Within HSEsol, NaLuSe2 (space group R-3m) is found to have a cell volume per atom of 24 Å³ per atom.
Ag₂VO₆As (space group P-1) was studied in r²SCAN, where its cell volume per atom equals 13 Å³ per atom.
Be₆Cr₆Hf (space group Immm) (no spin) was studied in r²SCAN, where its cell volume per atom equals 11 Å³ per atom.
Within r²SCAN, Ta₂BaNa₂O₇ (space group I4mm) is found to have a cell volume per atom of 14 Å³ per atom.
TaTlN₂Br₆ (space group Cm) was studied in r²SCAN+rVV10, where its cell volume per atom equals 28 Å³ per atom.
NiCaSb (space group P2₁3) was studied in r²SCAN, where its cell volume per atom equals 23 Å³ per atom.
VMnSr₂O₆ (space group I4/mmm) was studied in r²SCAN, where its cell volume per atom equals 12 Å³ per atom.
GdRb₃O₃ (space group Cmcm) was studied in r²SCAN, where its cell volume per atom equals 24 Å³ per atom.
Within r²SCAN, Au₃Er₁₁ (space group P2₁/m) is found to have a cell volume per atom of 27 Å³ per atom.
As measured, Na2MoO4 (Fd-3m) has a volume of 13.50 Å³/atom (298 K, diffraction). Within GGA-PBE, cubic sodium molybdate is found to have a cell volume per atom of 14 Å³ per atom.
LiGeI₃ (space group R3m) was studied in r²SCAN+D4, where its cell volume per atom equals 35 Å³ per atom.
Within HSEsol, LaLiSiS₄ (space group Ama2) is found to have a cell volume per atom of 21 Å³ per atom.
Ni₄Fe₈Y (space group I4/mmm) was studied in r²SCAN, where its cell volume per atom equals 13 Å³ per atom.
Within r²SCAN+rVV10, CdTlO₂Cl (space group R-3m) is found to have a cell volume per atom of 18 Å³ per atom.
Measurements on RuLaSi (P4/nmm) find a volume of 20.92 Å³/atom (diffraction). Within optB86b-vdW, RuLaSi (space group P4/nmm) is found to have a cell volume per atom of 21 Å³ per atom.
Within r²SCAN, IrTiP (space group Pnma) (no spin) is found to have a cell volume per atom of 14 Å³ per atom.
Ga₄YYb (space group P6/mmm) was studied in r²SCAN, where its cell volume per atom equals 21 Å³ per atom.
Ir₆Lu₂B (space group P4/mmm) was studied in r²SCAN, where its cell volume per atom equals 15 Å³ per atom.
Ir₂RhMnSi₂ (space group Pmn2₁) was studied in r²SCAN, where its cell volume per atom equals 14 Å³ per atom.
Within r²SCAN+rVV10, LiSrLuTe3 (space group Cmcm) is found to have a cell volume per atom of 30 Å³ per atom.
titanium orthosilicate (space group P6₄22) was studied in GGA-PBE, where its cell volume per atom equals 17 Å³ per atom.
arsenopyrite-type RuSbTe was studied in r²SCAN, where its cell volume per atom equals 22 Å³ per atom.
Li2YBiI6 (space group P21/m) was studied in r²SCAN+D4, where its cell volume per atom equals 39 Å³ per atom.
InNaTeSe (space group I2₁2₁2₁) was studied in HSEsol, where its cell volume per atom equals 33 Å³ per atom.